How well do first-principles methods describe L12 ThRh3?

Lattice constant a: calculated: r²SCAN+D4 4.088 Å; PBE 4.127 Å; LDA 4.039 Å; vdW-DF2 4.269 Å; HSE06 4.079 Å; r2SCAN 4.103 Å; r²SCAN0 4.077 Å; r²SCAN+rVV10 4.086 Å; OFR2 4.08 Å; MS2 4.07 Å; PBE0 4.088 Å; BEEF-vdW 4.153 Å; PBEsol 4.068 Å; AM05 4.062 Å | expt.: 4.139 Å (Cu3Au type); 4.146 Å (diffraction); 4.148 Å (L1_2)
Formation energy: calculated: BLYP -0.766 eV/atom; r²SCAN+D4 -0.729 eV/atom; r2SCAN -0.734 eV/atom; PBE0 -0.946 eV/atom; rVV10 -0.686 eV/atom; PBE -0.701 eV/atom; revPBE -0.705 eV/atom; r²SCAN+rVV10 -0.729 eV/atom; BEEF-vdW -0.741 eV/atom; LDA -0.687 eV/atom; PBEsol -0.681 eV/atom; vdW-DF3-opt2 -0.704 eV/atom; r²SCAN+rVV10, corrected for spin-orbit coupling -0.739 eV/atom; HSE06+D3 -0.943 eV/atom | expt.: -321.7 kJ/mol, or -0.8335 eV/atom (formation enthalpy, cubic, 298 K); -241 kJ/mol, or -0.625 eV/atom (formation enthalpy, high-temperature direct synthesis calorimetry)
Band gap: calculated: PBEsol 0.00 eV; LDA 0.00 eV; AM05+SOC 0.00 eV; r²SCAN+rVV10 0.00 eV; r2SCAN 0.00 eV; PBE 0.00 eV; r²SCAN+SOC 0.00 eV | expt.: 0 eV (AuCu3 type, metallic, no gap)
Resistivity at 300 K: calculated: r2SCAN 12.63 μΩ cm; PBEsol 11.51 μΩ cm | expt.: 33.1 μΩ cm (AuCu3 type, polycrystal, 300 K, residual resistivity subtracted; about 2% off stoichiometry, Rh-poor)
Volume: calculated: LAK 18.24 Å³/atom; BEEF-vdW 17.91 Å³/atom; r²SCAN+SOC 17.25 Å³/atom; revTPSS 16.92 Å³/atom; PBE 17.57 Å³/atom; rev-vdW-DF2 17.31 Å³/atom; r²SCAN+rVV10 17.06 Å³/atom; r2SCAN 17.26 Å³/atom; optB86b-vdW 17.26 Å³/atom; PBE0 17.08 Å³/atom; HSE06+D3 16.31 Å³/atom; vdW-DF2 19.46 Å³/atom; HSE06 16.97 Å³/atom; LDA 16.48 Å³/atom | expt.: 17.82 Å³/atom (diffraction); 17.73 Å³/atom (diffraction); 18.17 Å³/atom (diffraction)